Calculated properties

SiSn [P63mc], +2% biaxial strain in the (0001) plane, other dimensions held by hybrid DFT (HSE06) -> mean distance to the nearest neighbour 2.622 Å, shortest distance from Sn to its first shell of neighbours 2.616 Å, longest distance from Sn to its first shell of neighbours 2.642 Å
tetragonal NbAs (niobium monoarsenide) [No. 109], (100) in-plane biaxial strain of -2.4% by DFT (r2SCAN) -> calculated band gap 0.00 eV [experimental value: unstrained NbAs (I41md): band gap 0 eV (metallic, no gap)]
orthorhombic AuLuPtRh [No. 47], with the lattice vectors of ScRhPtAu by hybrid DFT (HSE06) -> density of states within about 0.2 eV of the Fermi level 0.461 states/eV per atom, mean Fermi velocity 5.216 10⁵ m/s
tetragonal Ag$_{2}$La [No. 139] by PET-OMAD-S (machine-learned potential) -> volume 23.0 Å³/atom
Hg2Cd3S4Se [R3m], on the lattice of Hg2Zn3S4Se by DFT (r2SCAN) -> lowest optical phonon at the zone centre (negative if imaginary) -26.32 cm⁻¹
orthorhombic AlCoIrNi [No. 47] by DFT (LDA) -> magnetic moment 0.11 μB/atom
Pt2Rh3Au4 [Fmm2] by DFT (r2SCAN) -> density 17.33 g/cm³, mean distance to the nearest neighbour 2.759 Å, lattice constant a 3.961 Å, lattice constant b 11.98 Å, lattice constant c 12.01 Å, mean distance from Pt to its 12 nearest neighbours 2.803 Å
tetragonal Ga$_{2}$Rh$_{3}$V [No. 123] by hybrid DFT (HSE06) -> volume 13.4 Å³/atom
tetragonal AuNi$_{5}$Sn$_{2}$ [No. 139] by hybrid DFT (HSE06) (remark: doubtful: it includes the strain energy of another functional's geometry) -> formation energy -0.10 eV/atom
cubic Ba$_{2}$GaO$_{6}$Ta [No. 225] by PET-MAD-S 1.6 (machine-learned potential) -> shear modulus (Hill average) 97.41 GPa, Young's modulus (Hill average) 244.1 GPa, elastic constant C11 260.7 GPa, elastic constant C12 116.5 GPa, elastic constant C44 119.1 GPa, Poisson's ratio (Hill average) 0.253
InAl3PSb3 [R3m], -3% uniaxial strain along [11-20] by hybrid DFT (HSE06) -> lattice constant c 42.40 Å, density 4.403 g/cm³, mean distance to the nearest neighbour 2.559 Å, shortest distance from P to its first shell of neighbours 2.363 Å, longest distance from P to its first shell of neighbours 2.613 Å, mean transverse strain 0.733 %
Mn3ZnC [Pm-3m], +2.4% biaxial strain in the (110) plane by WC -> magnetic moment 1.46 μB/atom [experimental value: unstrained Mn3ZnC (cubic perovskite, Pm-3m): saturation moment per atom 0.942 μB (ferromagnetic cubic phase, extrapolated from 231 K)]
rhombohedral elemental selenium [No. 148], P = 6 GPa by r2SCAN+D3(BJ) (remark: without LO-TO splitting) -> highest zone-center phonon 231 cm-1 [experimental value: Se (trigonal selenium, P3121) at ambient pressure: highest zone-centre phonon 237 cm⁻¹ (single crystal, A1, Raman)]
rhombohedral AlCOSc [No. 166] by DFT (LDA) (remark: doubtful: it includes the strain energy of another functional's geometry) -> formation energy -1.91 eV/atom
WTaS2Se2 [P-6m2] by HSE06+D3(BJ) -> calculated band gap 0.00 eV
ZnAgAsO4 [Cmcm] by DFT (PBEsol) (remark: without LO-TO splitting) -> highest zone-center phonon 815 cm-1
triclinic Cd$_{2}$Mg$_{4}$SeTe$_{5}$ [No. 1] by DFT (PBEsol) -> static dielectric constant 8.9
orthorhombic MoP$_{2}$ (molybdenum diphosphide) [No. 36], ε_[100] = -0.5%, uniaxial by DFT (r2SCAN) -> lattice constant a 3.147 Å, lattice constant b 11.21 Å, lattice constant c 5.007 Å, density 5.940 g/cm³, mean distance to the nearest neighbour 2.267 Å, shortest distance from Mo to its first shell of neighbours 2.479 Å [experimental value: MoP2 (Cmc21): a = 3.145, b = 11.184, c = 4.984 Å (X-ray powder diffraction, on the paper's own axes)]
monoclinic Ca$_{2}$N$_{6}$SrZr$_{3}$ [No. 12] by DFT (PBEsol) -> bulk modulus 170 GPa
monoclinic AgAlInMg [No. 8] by OFR2 -> volume 20.5 Å³/atom
tetragonal CoGe$_{2}$IrY [No. 119] by HISS -> calculated band gap 0.00 eV
orthorhombic Ag$_{2}$I$_{5}$Rb$_{3}$ [No. 71] by DFT (r2SCAN) -> calculated smallest direct gap 3.002 eV
tetragonal Br$_{2}$CaI$_{2}$Rb$_{2}$ [No. 139] by SevenNet-0 (machine-learned potential) -> volume 43.4 Å³/atom
monoclinic Br$_{3}$Cl$_{5}$Sr$_{4}$ [No. 6] by DFT (r2SCAN) -> shortest distance from Br to its first shell of neighbours 3.030 Å, longest distance from Br to its first shell of neighbours 3.148 Å
monoclinic MgO$_{7}$Sb$_{2}$Zn [No. 5] by DFT (r2SCAN) -> calculated band gap 2.52 eV
Cs2GeF2Cl4 [I4/mmm], at 4 GPa by HSE06+BSE -> binding energy of the lowest direct exciton 1.243 eV, refractive index at 589 nm with excitons 1.811
indium monoantimonide-IV [No. 63] by DFT (r2SCAN) -> lowest optical phonon at the zone centre (negative if imaginary) 17.00 cm⁻¹
HfSc3Co2 [Fmm2] by SevenNet-0 (machine-learned potential) -> formation energy -0.29 eV/atom
In2AlGaSe6 [P1] by DFT (PBEsol) -> lowest optical phonon at the zone centre (negative if imaginary) 44.30 cm⁻¹
tetragonal BMgN$_{2}$Na [No. 119] by DFT (PBEsol) -> electron effective mass 0.46 m_e
rhombohedral CdSe$_{4}$TeZn$_{4}$ [No. 160], (11$\bar{2}$0) in-plane biaxial strain of -0.8% by Stillinger-Weber (force field) -> volume 24.5 Å³/atom
orthorhombic AgNbTiW [No. 47] by MACE-MPA-0 (machine-learned potential) -> lowest optical phonon at the zone centre (negative if imaginary) 90.84 cm⁻¹